With rVV10, we obtain for TaSnSe3Te (P3m1) a volume of 26.4 Å³ per atom.

When ZrAl3 (I4/mmm) at ambient pressure is measured, the volume is 17.26 Å³/atom (diffraction). Calculations on D023 zirconium trialuminide (I4/mmm) (at p = 8 GPa) with TPSS yield a volume of 16.1 Å³ per atom.

Calculations on double perovskite Ba2NbO6Sc (under biaxial strain of -1.6% in the (001) plane) with GGA-PBEsol yield a volume of 13.4 Å³ per atom.

Calculations on zinc-blende GeSi with GFN1-xTB (tight binding) yield a volume of 23.1 Å³ per atom.

Calculations on GeMg2N4Si (Pc) (uniaxial strain ∥ [100]: -2%) with DFT-LDA yield a volume of 10.8 Å³ per atom.

Calculations on GeSi5N8 (Pm) (-1.2% biaxial strain in the (100) plane) with PET-MAD-S 1.6 (machine-learned potential) yield a volume of 10.5 Å³ per atom.

Experiment gives In2Te3 (F-43m) a volume of 35.18 Å³/atom (diffraction). With DFT-LDA, we obtain for Bi2Te3-type diindium tritelluride a volume of 29.3 Å³ per atom.

Calculations on MoN3TaW (R3) with GGA-PBE yield a volume of 10.5 Å³ per atom.